First-principles data

K$_2$AgAuS$_2$ in P-6m2
functional: MACE-MPA-0 (machine-learned potential)
remark: without LO-TO splitting
maximum zone-center phonon frequency (no LO-TO splitting): 186 1/cm

4H-germanium carbide, uniaxial [0001] strain of -1.5%
functional: MACE-MPA-0 (machine-learned potential)
mean atomic volume: 12.3 Å³ per atom

B2 TiAu in Pm-3m, at 7.5 GPa
functional: EAM (force field)
mean atomic volume: 17.2 Å³ per atom
measured: TiAu (Pm-3m) at ambient pressure: volume 17.23 Å³/atom (diffraction)

tungsten diboride in R-3m
functional: RPA@r2SCAN
enthalpy of formation: -0.34 eV per atom

InAl$_3$STe$_5$ in Cm
functional: DD-r2SCANH
calculated bandgap: 1.77 eV

CaTiIrAl in P4/nmm, under biaxial strain of -1.5% in the (110) plane
functional: r2SCAN
mean atomic volume: 17.0 Å³ per atom

TaFeCo4 in F-43m
functional: PET-OMat-S (machine-learned potential)
isotropic shear modulus μ (Hill approximation): 71.83 GPa
Hill Young's modulus E$_H$: 190.7 GPa
elastic stiffness coefficient c$_{11}$: 263.2 GPa
elastic stiffness coefficient c$_{12}$: 144.3 GPa
elastic stiffness coefficient c$_{44}$: 81.55 GPa
Poisson's ratio (Hill): 0.327

silver bifluoride in P6$_3$/mmc
functional: PBEsol
mean atomic volume: 13.9 Å³ per atom

indium selenide bromide in P3m1
functional: WC
calculated bandgap: 1.64 eV

WTiMo2Te8 in Imm2
functional: r2SCAN+rVV10
longest Mo bond length in the first coordination shell: 2.736 Å

AuCu$_3$ in Pmm2
functional: PBEsol
bulk modulus K: 166 GPa
measured: AuCu3 (Pm-3m): bulk modulus 152 GPa

TiW4Se10 in P-3m1
functional: r2SCAN+rVV10
mean atomic volume: 21.0 Å³ per atom

Mg3Pt2In2 in R-3m
functional: HSE06
elastic stiffness coefficient c$_{33}$: 148.3 GPa
elastic stiffness coefficient c$_{44}$: 24.26 GPa
Poisson's ratio (Hill): 0.365
polycrystalline P-wave velocity: 3.908 km/s
speed of sound (shear waves, polycrystal): 1.802 km/s
elastic-constant Debye temperature T$_D$: 225.9 K

SnSeTe in P1
functional: r2SCAN+D3(BJ)
mean atomic volume: 34.0 Å³ per atom

La2PtAuGa4Al8 in I4/mmm
functional: LDA
D(E) averaged from about 0.4 eV below to about 0.4 eV above E$_F$: 0.246 states/eV per atom

LiCd$_2$GaS$_4$ in I-4, under biaxial strain of +4.5% in the (001) plane
functional: r2SCAN
calculated minimum direct band gap: 2.066 eV